Simulation summary

| formula | symmetry | case | theory | remark | result | experiment |
|---|---|---|---|---|---|---|
| YMg4Pd | Pmma | interstitial O | MS2 | - | binding energy of a single interstitial O atom 5.06 eV; relaxation volume of one O interstitial 4.0 Å3; net cell magnetic moment change ΔM for one added O atom 0.00 Bohr magnetons | - |
| Ba4Cu | Cmce | - | DFT-r2SCAN | - | cell volume per atom 55.4 Å^3/atom | - |
| Be2SnSiP4(100) | I-4 | - | the study of adsorption in HSE06 (starting from r²SCAN's structures) | - | hybrid-DFT (HSE06) adsorption energy for *O -1.16 eV; hybrid-DFT (HSE06) adsorption energy for *S -1.62 eV; difference in adsorption energies (O minus S) at the HSE06 level 0.46 eV | - |
| La3Ni2Cu3 | Cmcm | B in an interstitial position (B_i) | DFT-r2SCAN | - | relaxation volume of one B interstitial 5.9 Å3; net cell magnetic moment change ΔM for one added B atom 0.00 Bohr magnetons | - |
| HfCrCo(011) | Amm2 | - | DFT-r2SCAN | - | γ_surf 2.39 J/m² | - |
| V3Mn2Ru | P-3m1 | - | DFT-r2SCAN | - | cell volume per atom 13.5 Å^3/atom | - |
| Nb3Te2 | I4/mmm | - | r²SCAN+rVV10 | - | cell volume per atom 22.6 Å^3/atom | - |
| tellurantimony (antimony telluride) | - | - | DFT-HSE06 | - | calculated smallest direct gap 0.26 eV; calculated Eg^SOC 0.18 eV | band gap 0.3 eV (tetradymite, 298 K) |
| InAsO3(001) | Pnma | - | DFT-r2SCAN | - | γ_surf 0.32 J/m² | - |
| ZnHf3N2 | P6_3/mmc | neutral N vacancy (V_N) | DFT-r2SCAN | - | change in net magnetic moment per vacancy 0.00 Bohr magnetons | - |
| Sc4SnS2 | I41/amd | - | r²SCAN+rVV10 | - | formation enthalpy -1.38 eV atom⁻¹ | - |
| Ca8Mo15O32Se | P1 | - | r²SCAN+U | - | density 5.16 g/cm3; decomposition energy ΔEd (compound minus competing phases) 102 meV per atom | - |
| SrSb2F12 | P-4m2 | (001) surface | band alignment in G0W0 (on r²SCAN's bands) | - | quasiparticle ionisation energy (IE) from G_0W_0 13.89 eV; electron affinity χ at the G_0W_0 level 3.41 eV | - |
| TiW2Re(010) | Immm | - | DFT-PBEsol | - | work function Φ 4.69 eV | - |
| YAl2N3 | Cmc2_1 | - | DFT-r2SCAN | - | net magnetization 0.00 μ_B/atom | - |
| SrBi2O6 | P-31m | - | a search for surface states (r²SCAN) | may differ on a face or cut of like energy | calculated surface Eg with a semi-local functional 1.64 eV | - |
| CsCl-type MgPd | Pm-3m | (211) surface | DFT-r2SCAN | - | work function Φ 3.90 eV | - |
| Cd2GeS4 | I-42m | (100) surface | DFT-r2SCAN | - | γ_surf 0.38 J/m² | - |
| GdZnGaGe2 | P3m1 | - | DFT-r2SCAN | the magnetic order is undecided | highest magnetic moment on any atom 7.03 Bohr magnetons; volume magnetization μ0M 0.79 T; modulus of the electron spin polarization P(EF) 54 %; energetic preference for ferromagnetism over the lowest-lying alternative ordering 1 meV per magnetic atom | - |
| Ca5Mg | P-62m | - | DFT-r2SCAN | - | {0001} Wulff area fraction 12.7 % | - |
| Sc3TeSe | P2_1/m | - | DFT-r2SCAN | - | density 5.02 g/cm3; decomposition energy ΔEd (compound minus competing phases) 90 meV per atom; atomization energy per atom 4.58 eV atom⁻¹; total density of states (TDOS) at EF 0.60 per eV per atom | - |
| Hf8C3N2 | C2/m | - | DFT-r2SCAN | - | cell volume per atom 14.8 Å^3/atom | - |
| La3Ru | Pnma | - | DFT-r2SCAN | - | K0 38 GPa | - |
| Fe3Al8 | C2/c | - | DFT-r2SCAN | - | cell volume per atom 13.6 Å^3/atom | - |
| TiTa5C6 | C2/m | - | DFT-r2SCAN | - | cell volume per atom 10.9 Å^3/atom | - |
| wurtzite ZnO | P63mc | - | DFT-r2SCAN | - | K0 150 GPa | bulk modulus 139 GPa (wurtzite, low-temperature limit) |
| Sr23Hf4RuO32 | Cmmm | - | DFT-r2SCAN | - | K0 95 GPa | - |
| ThMgAu2 | Fm-3m | - | DFT-r2SCAN | - | density 12.04 g/cm3; decomposition energy ΔEd (compound minus competing phases) 11 meV per atom; atomization energy per atom 4.32 eV atom⁻¹; total density of states (TDOS) at EF 0.48 per eV per atom | - |
| MgNi | Pm-3m | - | DFT-r2SCAN | - | net magnetization 0.10 μ_B/atom | - |
| SrTe2S | P-42_1m | - | r²SCAN+rVV10 | - | density 5.12 g/cm3; decomposition energy ΔEd (compound minus competing phases) 329 meV per atom; atomization energy per atom 3.40 eV atom⁻¹ | - |
| Ba2CoO4 | I4/mmm | - | DFT-r2SCAN | - | cell volume per atom 15.0 Å^3/atom | Ba2CoO4 (P21/c): volume 16.64 Å³/atom (293 K, diffraction) |
| MnPd2(100) | Cmmm | - | DFT-r2SCAN | - | γ_surf 1.71 J/m² | - |